Within MACE-MPA-0 (machine-learned potential), ZrTi3N4 (zirconium titanium nitride) (Pm-3m, cubic) is found to have a longitudinal sound speed in the polycrystalline material of 8.563 km s⁻¹, a polycrystalline shear wave velocity of 4.796 km s⁻¹ and a Debye temperature from elastic wave velocities of 728.1 K. Within SevenNet-l3i5 (machine-learned potential), rock-salt SnTe (Fm-3m) is found to have a longitudinal sound speed in the polycrystalline material of 3.324 km s⁻¹, a polycrystalline shear wave velocity of 1.890 km s⁻¹ and a Debye temperature from elastic wave velocities of 195.1 K. In the lab, it shows a longitudinal speed of sound of 3.005 km/s, a transverse speed of sound of 1838 m/s and a Debye temperature of 139 K (high-temperature constant value). cubic perovskite YAlO3 was studied in PBEsol+D3(BJ)-ATM, where its longitudinal sound speed in the polycrystalline material equals 8.757 km s⁻¹, its polycrystalline shear wave velocity equals 5.258 km s⁻¹ and its Debye temperature from elastic wave velocities equals 809.8 K. As measured, YAlO3 (Pnma) has a longitudinal speed of sound of 8.13 km/s (at room temperature, from the elastic moduli and density). As measured, YAlO3 (perovskite structure, Pnma) has a transverse speed of sound of 4.57 km/s (polycrystal). Within MACE-MPA-0 (machine-learned potential), intermetallic LiCrRu2 (Fm-3m, cubic) is found to have a longitudinal sound speed in the polycrystalline material of 5.354 km s⁻¹, a polycrystalline shear wave velocity of 2.790 km s⁻¹ and a Debye temperature from elastic wave velocities of 402.6 K. Within PET-OMat-S (machine-learned potential), intermetallic ZrAl2 (Fd-3m, cubic) is found to have a longitudinal sound speed in the polycrystalline material of 7.010 km s⁻¹, a polycrystalline shear wave velocity of 4.316 km s⁻¹ and a Debye temperature from elastic wave velocities of 543.5 K. L12 NbRu3 (Pm-3m, cubic) was studied in CHGNet 0.3.0 (machine-learned potential), where its longitudinal sound speed in the polycrystalline material equals 4.880 km s⁻¹, its polycrystalline shear wave velocity equals 1.257 km s⁻¹ and its Debye temperature from elastic wave velocities equals 173.2 K. Within DFT (LDA), Ge3Si7 (Cm) is found to have a longitudinal sound speed in the polycrystalline material of 7.097 km s⁻¹, a polycrystalline shear wave velocity of 4.232 km s⁻¹ and a Debye temperature from elastic wave velocities of 510.9 K. Within PET-MAD-S 1.6 (machine-learned potential), intermetallic PtCu3 (Pm-3m, cubic) is found to have a longitudinal sound speed in the polycrystalline material of 4.593 km s⁻¹, a polycrystalline shear wave velocity of 2.391 km s⁻¹ and a Debye temperature from elastic wave velocities of 343.1 K.